Compound; Space group; Case; observed; Method; Result
CuGaGe2P4; P-42m; temperature: 300; -; Boltzmann equation in PET-MAD, on a structure that the potential relaxed and DFT didn't; "share of the lattice thermal conductivity that is tunnelling between modes at 300 K by the Boltzmann equation in a learned potential 0.0 %; share of the heat-carrying phonons' scattering that is by four-phonon collisions at 300 K by the Boltzmann equation in a learned potential 14 %; free path beyond which half of the heat is carried at 300 K by the Boltzmann equation in a learned potential 361.4 nm"
Ag2CaO4; I41/a; temperature: 300; -; PET-MAD, anharmonic (SCPH), static frequency at 300 K, on a structure that the potential relaxed and DFT didn't; static frequency of the lowest optical mode at Γ at 300 K by SCPH in a learned potential 126 cm⁻¹
rhombohedral thallium strontium sulfide (Tl2SrS2); R-3m; -; -; optB86b-vdW; volume 29.3 Å³/atom
srilankite Ti2ZrO6; -; -; -; r2SCAN with independent particles and HSE06's gap, where absorption reaches 1 per μm; photon energy at which absorption reaches 1 per μm 4.91 eV
AlF3; I4132; -; AlF3 (R-3c): refractive index 1.38 (average index); r2SCAN, of the electrons alone, at long wavelengths; "birefringence 0.000; refractive index 1.274"
hexagonal strontium iron aluminum silicide (SrFe2Al6Si3); P6/mmm; -; -; r²SCAN; "density 3.76 g/cm³; energy above competing phases 4 meV/atom; cohesive energy 4.18 eV/atom; states at Fermi level 0.20 per eV per atom"
rhombohedral Sr-Tb-Hg-Tl compound Sr3TbHg3Tl; R-3m; -; -; PBEsol; "mean linear thermal expansion at 300 K in the full quasi-harmonic approximation by PBEsol 23.8 10⁻⁶/K; share of the other modes' expansion at 300 K that stiffening modes cancel, by PBEsol 0.0 %; adiabatic warming under pressure at 300 K by PBEsol 12.8 K/GPa"
trigonal potassium gold sulfide (KAu3S2); P-3m1; -; -; r²SCAN; electronic permittivity by r2SCAN 6.39
LaI3; P63/m; -; LaI3 (Cmcm): band gap 3.3 eV; DD-r2SCANH with spin-orbit coupling; calculated band gap 3.53 eV
orthorhombic Th-Ga compound ThGa; Cmcm; -; -; r²SCAN; calculated band gap 0.00 eV
tetragonal uranium tin telluride (USnTe); P4/nmm; -; -; r2SCAN+rVV10; "largest atomic moment 2.47 μB; magnetisation 0.00 T; size of the spin polarisation at Fermi level 0.0 %; lead of parallel spins over the best other order -12 meV per magnetic atom"
monoclinic LiSi2P5; C2/m; temperature: 300; -; r2SCAN+rVV10; "share of the heat-carrying phonons' scattering that is by four-phonon collisions at 300 K by the Boltzmann equation in r2SCAN 22 %; free path beyond which half of the heat is carried at 300 K by the Boltzmann equation in r2SCAN 24.4 nm"